Computed values

* titania(B): DFT-PBE mean atomic volume 12.2 Å3/atom [lab value: TiO2 (P42/mnm): volume 10.41 Å³/atom (diffraction)]
* Mg2Zn4S3Se3 (space group P3m1): DFT-r2SCAN hole eff. mass (directional harmonic avg.) 0.473 m0
* wurtzite magnesium sulphide (space group #186): PET-OMAD-S (machine-learned potential) mean atomic volume 22.5 Å3/atom [lab value: MgS (Fm-3m): volume 17.61 Å³/atom (diffraction)]
* La3InC (space group Pm-3m): revPBE theoretical band-gap energy 0.00 eV
* hexagonal ScAl2N3 (space group #186), on the lattice of GaAl2N3: AM05 electron effective mass m* 0.93 m0
* monoclinic LiCoF4 (space group #14), +1% uniaxial strain along [010]: DFT-PBE total magnetic moment per atom 0.00 Bohr magnetons per atom
* cubic Cs4SnS4 (space group #215): DFT-PBE (remark: doubtful) hole eff. mass (directional harmonic avg.) 3.316 m0
* Te2MoO9 (space group P-3m1), at 3 GPa: DFT-PBE (remark: doubtful: the gap is so narrow that the bands may be crossed or inverted) theoretical band-gap energy 0.10 eV
* rhombohedral Li2Co3F8 (space group #166): DFT (LDA) total magnetic moment per atom 0.69 Bohr magnetons per atom
* tetragonal RbCuVN2 (space group #115): RPBE total magnetic moment per atom 0.20 Bohr magnetons per atom
* monoclinic indium(II) sulfide (space group #12): PBE+D3(BJ) density ρ 5.299 g/cm^3, mean nearest-neighbour (NN) spacing 2.552 Å, cell length a 11.68 Å, b-axis length 3.971 Å, c-axis lattice parameter 4.252 Å, β angle of the conventional unit cell 111.0 ° [lab value: InS (orthorhombic, Pnnm): density 5.2 g/cm³ (298 K)]
* tetragonal Sr2BiNbO6 (space group #123): DFT-PBEsol E_f -2.31 eV/atom
* trigonal HfSi7C4Ge4 (space group #156): PET-OMat-S (machine-learned potential) (remark: doubtful: it includes the strain energy of another functional's geometry) E_f 0.14 eV/atom
* rhombohedral ordered Na0.5Li0.5AsF6 (space group #166): rSCAN (remark: doubtful: it includes the strain energy of another functional's geometry) E_f -2.57 eV/atom
* rock-salt TiC (space group Fm-3m), +3% biaxial strain in the (111) plane: DFT-PBEsol density of states at the Fermi level 0.159 states/eV per atom, E_strain 28.20 meV/atom, half-trace of the in-plane stress tensor (compression negative) 14.81 GPa
* tetragonal Cd2TiMnO6 (space group #123): DFT-PBE mean atomic volume 11.2 Å3/atom